DFT results

According to LDA, C16H10HgN4S4 (C2) has a theoretical minimum direct energy gap of 2.466 eV.
According to SCC-DFTB+LJ (tight binding), C18H14O2S2 (P-1, triclinic) (P = 4 GPa) has a theoretical minimum direct energy gap of 1.249 eV.
At the LC-ωPBE level, Sn6SSeTe4 (P-3m1, trigonal) (remark: doubtful: the run may have ended in a false, metastable or unconverged electronic or spin state) shows a theoretical minimum direct energy gap of 0.793 eV.
At the HSE06 level, Si2CP4 (Aea2, orthorhombic) (+5.4% shear deformation between [010] and [100]) shows a theoretical minimum direct energy gap of 1.239 eV, a total energy per atom referenced to zero strain of 1.440 meV atom⁻¹ and a shear stress of 0.420 GPa.
At the LDA level, Be3HgS4 (P-43m, cubic) shows a theoretical minimum direct energy gap of 2.371 eV.
At the HISS level, Rb2Ge3Te5 (C2/m, monoclinic) shows a theoretical minimum direct energy gap of 0.524 eV and a hole effective mass (harmonic mean over directions) of 0.519 m_e.
At the HSE06 level, GaAlPAs (Pmm2, orthorhombic) (P = 1.5 GPa) shows a theoretical minimum direct energy gap of 2.146 eV.
At the M08-SO level, CH4N2Se (P4/nmm, tetragonal) (P = 2 GPa) shows a theoretical minimum direct energy gap of 6.956 eV.
At the HSE06 level, Ba2Sc2O5 (C2/m, monoclinic) shows a theoretical minimum direct energy gap of 5.419 eV.
At the HSE06 level, CsSiN (P4/nmm, tetragonal) shows a theoretical minimum direct energy gap of 3.797 eV.
At the HSE06@PBE level, Li2SiO3 (lithium metasilicate) (Cmc21, orthorhombic) (+3.6% [010] uniaxial strain, lateral dimensions fixed) shows a theoretical minimum direct energy gap of 7.201 eV.
At the PBEsol level, B-tantalum pentoxide shows a theoretical minimum direct energy gap of 3.287 eV. Measurements on Ta2O5 (Amm2) find a band gap of 4.0 eV (powder, diffuse reflectance).
According to HISS, wurtzite zinc sulfide (from an initial WZ structure) has a theoretical minimum direct energy gap of 3.991 eV. Experimentally, it has a band gap of 3.91 eV (2H, 2 K, gap at Gamma).
At the PBEsol level, carbon dioxide-I (P = 1 GPa) shows a theoretical minimum direct energy gap of 6.879 eV.
According to PBEsol, Cs4RbCuSb2 (R-3m, rhombohedral) ([1-100] axis strained uniaxially by +1%) has a theoretical minimum direct energy gap of 1.059 eV.
According to HSE06, Pb2BiNbO6 (R3) has a theoretical minimum direct energy gap of 3.552 eV and a hole effective mass (harmonic mean over directions) of 0.637 m_e.
At the DD-PBE0 level, Na2InAlS4 (I-4, tetragonal) (at the lattice parameters of Na2InAlSe4) shows a theoretical minimum direct energy gap of 3.899 eV.
According to PBEsol, Pb2CdSn2S5 (R-3m, rhombohedral) (ε_biax = +1% in the (0001) plane, all other strains zero) has a theoretical minimum direct energy gap of 0.147 eV.
According to HSE06, Pb3Hg2S5 (I4/mmm, tetragonal) has a theoretical minimum direct energy gap of 1.189 eV and a hole effective mass (harmonic mean over directions) of 0.387 m_e.
According to r2SCAN, Mg2Sb2O7 (C2/m, monoclinic) has a theoretical minimum direct energy gap of 3.172 eV.
At the DD-r²SCANH level, C7H6N4S (P-1, triclinic) shows a theoretical minimum direct energy gap of 4.300 eV.
At the r2SCAN level, 4H-germanium ([0001] axis strained uniaxially by +2%) (remark: doubtful: the gap is so narrow that the bands may be crossed or inverted) shows a theoretical minimum direct energy gap of 0.043 eV.
At the HISS level, 36H-silicon carbide (P3m1, trigonal) (+1% isotropic strain within the (0001) plane) shows a theoretical minimum direct energy gap of 4.527 eV. As measured, unstrained SiC (cubic, F-43m) has a smallest direct gap of 6.0 eV (300 K).
According to LDA, K2CuAuCl6 (I4/mmm, tetragonal) (remark: doubtful: the result may owe much to the strain of another method's geometry) has a theoretical minimum direct energy gap of 0.672 eV.
At the r²SCAN0 level, GeS2 (germanium disulfide) (P42/nmc, tetragonal) ([001] axis strained uniaxially by +3%) shows a theoretical minimum direct energy gap of 3.625 eV.
According to HSE06+D3(BJ), Cd2SnGeS6 (R3, rhombohedral) (at the lattice parameters of Zn2SnGeS6) has a theoretical minimum direct energy gap of 1.586 eV.
At the PBEsol+D3(BJ) level, KGaSnS4 (I-4, tetragonal) shows a theoretical minimum direct energy gap of 2.535 eV. In experiments on KGaSnS4 (cubic, Pa-3), the band gap is 2.1 eV.
At the HSE06+D3(BJ) level, C2H6Hg2O6S2 (C2/c, monoclinic) (P = 6 GPa) shows a theoretical minimum direct energy gap of 4.158 eV and a hole effective mass (harmonic mean over directions) of 1.627 m_e.
According to HSE06, CdZn3S4 (P-4m2, tetragonal) has a theoretical minimum direct energy gap of 2.980 eV. In the lab, Cd0.25Zn0.75S (alloy, P63mc) shows a band gap of 3.2 eV (film, optical absorption).
At the HSE06 level, Ag2MgSiSeTe3 (Cm, monoclinic) shows a theoretical minimum direct energy gap of 1.415 eV.
According to LDA, Ga2TeSe4 (I4/m, tetragonal) (+2% [001] uniaxial strain, lateral dimensions fixed) has a theoretical minimum direct energy gap of 1.628 eV.
At the HSE06 level, GeO2 (I4/m) shows a theoretical minimum direct energy gap of 4.919 eV. In the lab, GeO2 (rutile, P42/mnm) shows a band gap of 4.6 eV (single crystal, spectroscopic ellipsometry).